Calculated properties

Q: What does r²SCAN give for Zn2AuCaGe in I4mm?
A: The elastic constant C33 is 138.7 GPa, the elastic constant C44 is 30.11 GPa, the νH is 0.323, the longitudinal acoustic velocity (polycrystalline average) is 3.995 km s⁻¹, the transverse elastic wave velocity in the polycrystal is 2.044 km s⁻¹ and the Debye temperature derived from elastic moduli is 254.3 K.

Task: estimate the HSE result for CuIr3Zr2Si4 in P-4m2.
Answer: elastic constant C33 273.1 GPa, elastic constant C44 74.70 GPa, νH 0.386, longitudinal acoustic velocity (polycrystalline average) 5.219 km s⁻¹, transverse elastic wave velocity in the polycrystal 2.246 km s⁻¹ and Debye temperature derived from elastic moduli 303.4 K

Task: estimate the optB86b-vdW result for carbon dioxide (CO2) in P4_2/mnm.
Answer: elastic constant C33 14.60 GPa, elastic constant C44 8.56 GPa and νH 0.314
When CO2 (Pa-3) is measured, the Poisson's ratio is 0.26 (80 K).

Q: What does HSE give for NiSrF6 in R-3?
A: The elastic constant C33 is 48.50 GPa, the elastic constant C44 is 23.62 GPa, the νH is 0.198, the longitudinal acoustic velocity (polycrystalline average) is 2.961 km s⁻¹, the transverse elastic wave velocity in the polycrystal is 1.817 km s⁻¹ and the Debye temperature derived from elastic moduli is 245.6 K.

Q: What does HSE give for Pd2TiO6 in P-31m?
A: The elastic constant C33 is 270.9 GPa, the elastic constant C44 is 161.6 GPa, the νH is 0.283, the longitudinal acoustic velocity (polycrystalline average) is 7.911 km s⁻¹, the transverse elastic wave velocity in the polycrystal is 4.349 km s⁻¹ and the Debye temperature derived from elastic moduli is 665.6 K.

Task: estimate the r²SCAN result for GaNbHfC in P-6m2.
Answer: elastic constant C33 279.8 GPa, elastic constant C44 128.5 GPa, νH 0.235, longitudinal acoustic velocity (polycrystalline average) 5.754 km s⁻¹, transverse elastic wave velocity in the polycrystal 3.385 km s⁻¹ and Debye temperature derived from elastic moduli 451.0 K

Q: What does HSE give for MnTa4 in I4/m?
A: The elastic constant C33 is 328.8 GPa, the elastic constant C44 is 86.68 GPa, the νH is 0.330, the longitudinal acoustic velocity (polycrystalline average) is 4.595 km s⁻¹, the transverse elastic wave velocity in the polycrystal is 2.313 km s⁻¹ and the Debye temperature derived from elastic moduli is 302.4 K.

Q: What does HSE give for Ga3CuSc2 in P3m1?
A: The elastic constant C33 is 154.1 GPa, the elastic constant C44 is 79.45 GPa, the νH is 0.190, the longitudinal acoustic velocity (polycrystalline average) is 5.681 km s⁻¹, the transverse elastic wave velocity in the polycrystal is 3.513 km s⁻¹ and the Debye temperature derived from elastic moduli is 445.1 K.

Q: What does r²SCAN give for MoAl3C4 in R-3m (constrained to the Ti3MoC4 lattice)?
A: The elastic constant C33 is 400.7 GPa, the elastic constant C44 is 49.79 GPa, the νH is 0.313, the longitudinal acoustic velocity (polycrystalline average) is 8.059 km s⁻¹, the transverse elastic wave velocity in the polycrystal is 4.206 km s⁻¹ and the Debye temperature derived from elastic moduli is 647.0 K.

Task: estimate the r²SCAN result for MoZr2Ge2 in P4/mbm (constrained to the Ti2MoGe2 lattice).
Answer: elastic constant C33 397.9 GPa, elastic constant C44 195.6 GPa, νH 0.271, longitudinal acoustic velocity (polycrystalline average) 7.242 km s⁻¹, transverse elastic wave velocity in the polycrystal 4.059 km s⁻¹ and Debye temperature derived from elastic moduli 538.8 K

Q: What does GGA-PBEsol give for Pb2Pd2LaCa in P-3m1?
A: The elastic constant C33 is 68.36 GPa, the elastic constant C44 is 30.81 GPa, the νH is 0.317, the longitudinal acoustic velocity (polycrystalline average) is 3.377 km s⁻¹, the transverse elastic wave velocity in the polycrystal is 1.750 km s⁻¹ and the Debye temperature derived from elastic moduli is 203.9 K.

Q: What does GGA-PBEsol give for Pt4TaLa2Si3 in P-4m2 (constrained to the Ca2TaPt4Si3 lattice)?
A: The elastic constant C33 is 250.3 GPa, the elastic constant C44 is 77.71 GPa, the νH is 0.392, the longitudinal acoustic velocity (polycrystalline average) is 4.493 km s⁻¹, the transverse elastic wave velocity in the polycrystal is 1.893 km s⁻¹ and the Debye temperature derived from elastic moduli is 244.5 K.

Task: estimate the GGA-PBEsol result for CdIr4Ca2Si3 in P-4m2.
Answer: elastic constant C33 230.2 GPa, elastic constant C44 36.32 GPa, νH 0.361, longitudinal acoustic velocity (polycrystalline average) 4.689 km s⁻¹, transverse elastic wave velocity in the polycrystal 2.187 km s⁻¹ and Debye temperature derived from elastic moduli 283.1 K

Task: estimate the GGA-PBEsol result for Ni2KSe2 in I4/mmm (constrained to the KNi2S2 lattice).
Answer: elastic constant C33 86.78 GPa, elastic constant C44 38.59 GPa, νH 0.344, longitudinal acoustic velocity (polycrystalline average) 4.491 km s⁻¹, transverse elastic wave velocity in the polycrystal 2.192 km s⁻¹ and Debye temperature derived from elastic moduli 284.1 K
When unstrained Ni2KSe2 (ThCr2Si2-type tetragonal, I4/mmm) is measured, the Debye temperature is 211 K (powder, calorimetric, specific heat).

Q: What does GGA-PBEsol give for In3MgBa4 in R-3m?
A: The elastic constant C33 is 55.81 GPa, the elastic constant C44 is 11.96 GPa, the νH is 0.256, the longitudinal acoustic velocity (polycrystalline average) is 2.872 km s⁻¹, the transverse elastic wave velocity in the polycrystal is 1.646 km s⁻¹ and the Debye temperature derived from elastic moduli is 163.6 K.

Task: estimate the rev-vdW-DF2 result for Ge3Se2Te in P3m1.
Answer: elastic constant C33 43.06 GPa, elastic constant C44 31.69 GPa, νH 0.227, longitudinal acoustic velocity (polycrystalline average) 3.640 km s⁻¹, transverse elastic wave velocity in the polycrystal 2.164 km s⁻¹ and Debye temperature derived from elastic moduli 245.6 K